Computed values

At the PBEsol level, V₆C₃O in R3 shows a volume of 9.9 Å³ per atom.
According to PET-OMAD-S (machine-learned potential), In₃CuAg₁₂ in P4/mmm (ε_[110] = +2.4%, uniaxial) has a volume of 17.2 Å³ per atom.
At the PBEsol level, NiZr₂SbP in P6₃/mmc shows a volume of 18.0 Å³ per atom.
At the r²SCAN level, Ga₆NAs₅ in P3m1 shows a volume of 20.8 Å³ per atom.
At the r2SCAN+rVV10 level, GeIn₄STe₆ in P3̄m1 (-3% equibiaxial strain in (0001)) shows a volume of 28.5 Å³ per atom.
According to GFN1-xTB (tight binding), InGaP2 in P3m1 has a volume of 24.1 Å³ per atom.
At the PBEsol level, BaRhBiO6 in P-31m shows a volume of 15.9 Å³ per atom.
According to SevenNet-l3i5+D3(BJ) (machine-learned potential), ScLiO₂ in R3̄m has a volume of 12.4 Å³ per atom.
At the EAM (force field) level, Cu₅NiCo₄ in Cm (-1.2% equibiaxial strain in (100)) shows a volume of 11.3 Å³ per atom.
According to PET-OMAD-S (machine-learned potential), Sc2Ga3 in Immm (+1% biaxial strain in the (100) plane) has a volume of 18.5 Å³ per atom.
At the PET-MAD-S 1.6 (machine-learned potential) level, Ga₈Si₃GeO₄ in C2 (+3% equibiaxial strain in (100)) shows a volume of 17.1 Å³ per atom.
According to PBEsol, LaCsS₂ in R3̄m has a volume of 31.5 Å³ per atom.
According to GAM, Au₂Sr₂PAs in P6̄m2 (ε_[112̄0] = -1.2%, uniaxial) has a volume of 25.2 Å³ per atom.
According to PBE+U, Mn3Ga2VO8 in C2/m has a volume of 11.4 Å³ per atom.
At the vdW-DF2 level, Al₄Mg₄CaSrN₈ in P1 (+2.25% equibiaxial strain in (001)) shows a volume of 13.2 Å³ per atom.
At the rVV10 level, C16H12N8Te2 in P-1 shows a volume of 11.2 Å³ per atom.
At the HISS level, ScTe in P63/mmc (+0.75% biaxial strain in the (10-10) plane) shows a volume of 25.1 Å³ per atom. When unstrained ScTe (P63/mmc) is measured, the volume is 24.71 Å³/atom (293 K, diffraction).
According to LDA, V4WC4N in R-3m has a volume of 8.9 Å³ per atom.
At the PET-OMat-S (machine-learned potential) level, TiCoScSi₂ in C2/m (+2% equibiaxial strain in (100)) shows a volume of 15.4 Å³ per atom.
At the LAK level, Sc₂C in P3̄m1 shows a volume of 18.4 Å³ per atom.
At the PBEsol level, La2OSeF2 in R-3m (at 8 GPa) shows a volume of 16.7 Å³ per atom.
According to SevenNet-0 (machine-learned potential), AlPtRuTi in I4̄m2 (remark: doubtful: it relaxed to a cell whose proportions differ from the given one's by over 8%) has a volume of 14.6 Å³ per atom.
According to r2SCAN+D3(BJ), IAtCl2 in P-1 has a volume of 35.6 Å³ per atom.
At the PBEsol level, IrCuCoTi in F4̄3m shows a volume of 12.8 Å³ per atom.
At the HSE06 level, TaNi6Sb in P4/mmm shows a volume of 12.3 Å³ per atom.
According to HSE06+D3(BJ), Mo₃NbS₇Se in P3m1 has a volume of 17.2 Å³ per atom.
According to HSE06, Ru₄LaCaGe₄ in P4/mmm has a volume of 18.3 Å³ per atom.
At the BEEF-vdW level, Cu₄CdS₅ in I4̄ shows a volume of 19.7 Å³ per atom.
At the PBEsol level, Al₅CoMn₄ in P4/mmm (+1% equibiaxial strain in (001)) shows a volume of 12.5 Å³ per atom.
According to TPSS, Bi₂SnMg in I4̄2d (at p = 6 GPa) has a volume of 33.5 Å³ per atom.
According to PBEsol, AlCu₂Ti₃ in P4/mmm has a volume of 14.4 Å³ per atom.
At the r²SCAN level, RhBaO₆I in P312 (at p = 10 GPa) (remark: doubtful: two programs disagree under PBEsol) shows a volume of 14.0 Å³ per atom.